{"compound": "δ-tungsten mononitride (11-20)", "system": "11.5 Å thick film", "method": "WC", "D(E) averaged from about 0.2 eV below to about 0.2 eV above EF [states/eV per atom]": 0.500}
{"compound": "B1 quicklime", "experiment": "volume 13.91 Å³/atom (diffraction)", "method": "MACE-MPA-0 (machine-learned potential)", "V/N [A^3/atom]": 14.1}
{"compound": "Ge4TeSe3", "system": "two-dimensional (2D) nanosheet", "method": "PW91", "electron affinity (EA) [eV]": 3.44}
{"compound": "Mg2CdSe2S", "space_group": "Cmc21", "method": "r2SCAN", "crystal density [g/cc]": 3.761, "mean nearest-neighbour distance [Å]": 2.504, "unit cell dimension a [Å]": 12.54, "unit-cell parameter b [Å]": 7.262, "lattice constant c [Å]": 6.805, "average distance between Cd and its 4 nearest neighbours [Å]": 2.610}
{"compound": "MoW2 (010)", "space_group": "Fmmm", "system": "11.1 Å thick film", "method": "PBEsol", "WF [eV]": 4.77}
{"compound": "HfTi2N2O", "space_group": "I4mm", "system": "(110) surface, 4.3 Å film", "method": "SevenNet-0 (machine-learned potential)", "E_surf [J m⁻²]": 1.17}
{"compound": "Ge3STe2", "space_group": "Cm", "system": "neutral S-on-Ge antisite (site 3 of 3), 24-atom supercell, referenced to the pure elements", "method": "PBE", "remark": "doubtful: it includes the strain energy of another functional's geometry", "formation enthalpy [eV]": 1.42}
{"compound": "ScB2", "system": "(11-20) film, about 11 Å thick, with Zr for the outermost Sc", "method": "PBEsol", "D(E) averaged from about 0.2 eV below to about 0.2 eV above EF [states/eV per atom]": 0.409}
{"compound": "AlGaInP3 (11-20)", "space_group": "P3m1", "system": "6.0 Å thick film", "method": "LDA", "electron affinity (EA) [eV]": 5.00}
{"compound": "alpha-potassium tetrahydroborate", "space_group": "F-43m", "experiment": "KBH4 (P42/nmc): volume 12.01 Å³/atom (diffraction)", "method": "RPBE+D3", "V/N [A^3/atom]": 13.1}
{"compound": "Ga4TeSeS2", "space_group": "Pm", "method": "PBEsol", "remark": "doubtful", "lattice constant c [Å]": 9.240, "mean nearest-neighbour distance [Å]": 2.376}
{"compound": "Cd3ZnSe2Te2", "space_group": "Cm", "method": "PET-OMat-S (machine-learned potential)", "V/N [A^3/atom]": 31.2}
{"compound": "TiBrCl", "space_group": "P4/nmm", "method": "PBE", "calculated bandgap energy [eV]": 0.87}
{"compound": "vanadium tetrafluoride", "system": "two-dimensional (2D) nanosheet", "method": "LDA", "electron affinity (EA) [eV]": 6.93}
{"compound": "AuLa", "space_group": "Cmcm", "method": "vdW-DF", "formation energy from the elements [eV/atom]": -0.86}
{"compound": "hafnia", "system": "two-dimensional (2D) nanosheet", "method": "PBE", "calculated widest gap in the density of states around EF [eV]": 4.817, "calculated E_LUMO − E_HOMO [eV]": 4.817}
{"compound": "magnesium silicide", "system": "(110) thin film, ca. 11 Å thick", "method": "HSE06", "calculated bandgap energy [eV]": 0.70}
{"compound": "Nb2LiNaO6", "space_group": "R3", "system": "F-for-O substitution (4-fold site), 1 in every 24 substituted", "method": "PBEsol", "calculated widest gap in the density of states around EF [eV]": 2.604, "calculated E_LUMO − E_HOMO [eV]": 0.000}
{"compound": "SnGeSi2O8", "space_group": "Imm2", "method": "SevenNet-l3i5 (machine-learned potential)", "remark": "doubtful: the cell and its end members may not have kept one structure", "enthalpy of mixing ΔH_mix from the I41md end members SnSiO4 and GeSiO4 [meV atom⁻¹]": 25.09}
{"compound": "indium(I) iodide (010)", "space_group": "Cmcm", "system": "18.6 Å thick film", "method": "r2SCAN", "E_surf [J m⁻²]": 0.09}
{"compound": "In6GaP7", "space_group": "R3m", "method": "PBEsol", "unit cell dimension a [Å]": 4.114, "lattice constant c [Å]": 70.59}
{"compound": "SiSn", "space_group": "R-3m", "method": "PBE", "V/N [A^3/atom]": 27.8}
{"compound": "tetradymite (Bi2Te2S)", "experiment": "a = 4.238, c = 29.589 Å (tetradymite), density 7.4 g/cm³ (tetradymite, specific gravity of mineral)", "method": "r²SCAN+D3(BJ)", "unit cell dimension a [Å]": 4.255, "lattice constant c [Å]": 30.41, "crystal density [g/cc]": 7.368, "mean nearest-neighbour distance [Å]": 3.015, "average layer spacing d_avg [Å]": 10.14}
{"compound": "TiO2", "space_group": "Pnma", "system": "(001) surface, 13.6 Å film", "experiment": "TiO2 (rutile, P42/mnm): electron affinity 4 eV (single crystal, vacuum-reduced n-type, derived using Au work function 4.9 eV, Au Schottky barrier height)", "method": "AM05", "electron affinity (EA) [eV]": 3.80}